DFT results

[LDA] KLiGa2S4 (space group I-4) (remark: doubtful: it includes the strain energy of another functional's geometry): ΔEf = -1.05 eV per atom
[LDA] wurtzite HgS (remark: doubtful: it includes the strain energy of another functional's geometry): ΔEf = -0.28 eV per atom [lab value: HgS (cinnabar, P3121): formation enthalpy = -13.9 kcal/mol (red form)]
[r²SCAN+rVV10] Mo3S5Se3Ti (space group P3m1): ΔEf = -0.86 eV per atom
[LAK] CaAg2Ge2 (space group I4/mmm): ΔEf = -0.19 eV per atom
[PBEsol+D3(BJ)] Cd2SnSiBi4 (space group I-42m) (remark: doubtful: it includes the strain energy of another functional's geometry): ΔEf = 0.30 eV per atom
[RPA@r²SCAN] CoV2 (space group Fmmm): ΔEf = -0.02 eV per atom
[PET-OMat-S (machine-learned potential)] BY2 (space group R-3m) (remark: doubtful: it relaxed to a cell whose proportions differ from the given one's by over 8%): ΔEf = 0.03 eV per atom
[PET-OMAD-S (machine-learned potential)] RuAl3 (space group C2/c): ΔEf = -0.40 eV per atom
[r2SCAN] Hf3Sb2 (space group R-3m): ΔEf = -0.39 eV per atom
[r²SCAN+D3(BJ)-ATM] IrLiS2 (space group P-3m1): ΔEf = -0.97 eV per atom
[N12] BaClN3 (space group P21/m): ΔEf = -0.86 eV per atom
[LDA] CGe8Si (space group Imm2) (remark: doubtful: it includes the strain energy of another functional's geometry): ΔEf = 0.27 eV per atom
[PBEsol] AlBaInPd (space group R3m): ΔEf = -0.51 eV per atom
[MACE-MPA-0 (machine-learned potential)] InNZr2 (space group R3m): ΔEf = -1.07 eV per atom
[AM05] Ni2CuAl (space group Pmmm): ΔEf = -0.37 eV per atom [lab value: Ni2CuAl (alloy, Pm-3m): formation enthalpy = -155.6 kJ/mol, or -0.4032 eV/atom (high-temperature direct reaction calorimetry)]
[r²SCAN-L] AgCaSb (space group F-43m): ΔEf = -0.69 eV per atom